Computed values

Formula & Space group & System & Method & Remark & Result & measured \\
\hline
orthorhombic YRe$_{2}$Fe$_{10}$ & Immm & - & DFT (PBE) & - & highest spin magnetic moment among all atomic sites 2.500 μB & - \\
Ti2CuAl & P4/mmm & -0.5% biaxial strain in the (001) plane & DFT (r2SCAN) & - & a 2.802 Å; cell length c 15.29 Å; ρ 5.151 g/cm³; ⟨d$_{NN}$⟩ 2.728 Å; shortest Cu–neighbor distance in the first coordination shell 2.682 Å; first-shell Cu bond distance (max.) 2.802 Å & - \\
monoclinic MnZnS$_{2}$ & Cm & biaxially strained by -2% in the (010) plane & DFT (LDA) & - & highest spin magnetic moment among all atomic sites 3.756 μB & - \\
trigonal Ag$_{4}$V$_{2}$O$_{7}$ & P-3m1 & - & DFT (PBE) & - & electron effective mass m* 0.57 m₀ & - \\
tetragonal PbTiO3 & P4mm & +0.8% uniaxial strain along [110] & DFT (PBEsol) & - & harmonic average of the effective mass of holes over crystal directions 0.470 m₀; strain energy E$_{s}$ 0.486 meV/atom; uniaxial stress (+ tensile, − compressive) 1.363 GPa & - \\
monoclinic Hf$_{2}$SiGeO$_{8}$ & P2/m & - & SevenNet-0 (machine-learned potential) & - & formation enthalpy -2.76 eV/atom & - \\
rhombohedral RbSbF$_{6}$ & R-3 & - & DFT (PBEsol) & - & electron effective mass m* 0.85 m₀ & - \\
trigonal Hf$_{2}$ZrSe$_{6}$ & P-31m & 6 GPa & r2SCAN+rVV10 & - & lowest ω$_{opt}$(Γ) (< 0 if imaginary) 66.17 cm⁻¹ & - \\
Zr9Nb & P-6m2 & at 10 GPa & DFT (r2SCAN) & - & N(E) within ~0.2 eV of E$_{F}$ 1.032 states/eV per atom & - \\
monoclinic Sn$_{6}$CSi$_{3}$ & Cm & - & revPBE & - & N(E) within ~0.2 eV of E$_{F}$ 0.160 states/eV per atom & - \\
O3-type NaCrS$_{2}$ & R-3m & - & DFT (LDA) & - & harmonic average of the effective mass of holes over crystal directions 1.869 m₀; highest spin magnetic moment among all atomic sites 2.808 μB & ordered moment = 2.48 μB (for Cr, powder neutron diffraction) \\
orthorhombic Ag$_{12}$Sn$_{3}$Sb & Pmm2 & - & DFT (PBEsol) & - & a 4.752 Å; cell parameter along the b axis 5.973 Å; cell length c 10.29 Å; ρ 10.07 g/cm³; ⟨d$_{NN}$⟩ 2.918 Å & - \\
hexagonal BN & P6$_{3}$/mmc & - & GFN1-xTB (tight binding) & - & atomic volume 9.2 Å^3/atom & volume = 9.04 Å³/atom (diffraction) \\
double perovskite Ba₂CoMoO₆ & - & - & DFT (PBE) & not the ground state; without LO-TO splitting & top zone-centre optical mode 694 cm⁻¹ & - \\
tetragonal Sr$_{2}$ZrRuO$_{6}$ & I4/m & - & DFT (PBEsol) & - & a 5.629 Å; cell length c 8.073 Å; ρ 6.018 g/cm³; ⟨d$_{NN}$⟩ 2.109 Å; shortest Ru–neighbor distance in the first coordination shell 1.972 Å; first-shell Ru bond distance (max.) 1.974 Å & - \\
monoclinic LiAgCSe$_{3}$ & Cc & 1.5 GPa & DFT (PBEsol) & - & a 10.70 Å; cell parameter along the b axis 6.277 Å; cell length c 7.688 Å; ρ 5.104 g/cm³; ⟨d$_{NN}$⟩ 2.091 Å; shortest Li–neighbor distance in the first coordination shell 2.577 Å & - \\